DFT results

At the r²SCAN level, BeZn₃S₄ in P4̄3m, #215 shows an electron band mass of 0.25 m_0.

According to r²SCAN, IrCu in Fddd, #70 has a volume of 13.0 A^3/atom.

At the BEEF-vdW level, a neutral vacancy on the Ni sublattice (site 1 of 2) in RhCo₂Ni₃Al₆ in P4/mmm, #123 (48-atom cell, from the pure elements) (remark: doubtful: it includes the strain energy of another functional's geometry) shows a formation energy E_f of 1.19 eV.

According to HSE06, a neutral H interstitial in TaMn₂S₆ in C2/m, #12 (27-atom cell) has a DOS near E_F (about ±0.4 eV) of 0.195 states/eV per atom, a spin polarisation in the vicinity of the Fermi level of 46.97 %, a cell spin magnetic moment of 16.52 Bohr magnetons and a largest local spin magnetic moment μ_spin of 3.510 Bohr magnetons.

According to PET-MAD-S 1.6 (machine-learned potential), Ru4Si3Ge3 in C222 has a maximum zone-centre vibrational frequency of the computational cell of 423.7 cm-1 and a mixing energy relative to Ru₂Ge₃ and Ru₂Si₃ in the P4̄c2 structure of 27.08 meV/atom.

At the BEEF-vdW level, substitutional Sb on the Ge site (site 2 of 3) in ordered Sn₀.₃₇₅Ge₀.₆₂₅ in Fmm2, #42 (1 in 20) shows a DOS near E_F (about ±0.4 eV) of 0.138 states/eV per atom.

At the HSEsol level, a (110) slab of ThPo₂Br₂ in C2/m, #12 (11.8 Å film) (remark: doubtful: it includes the strain energy of another functional's geometry) shows a specific surface energy of 0.23 J m⁻².

At the vdW-DF-C09 level, the (110) surface of TiO2-II in Pbcn (7.0 Å film) shows an ionization potential (IP) of 7.41 eV. When TiO2 (P42/mnm) is measured, the ionisation energy is 7.67 eV (single crystal, (110) face, UPS work function plus XPS valence-band edge).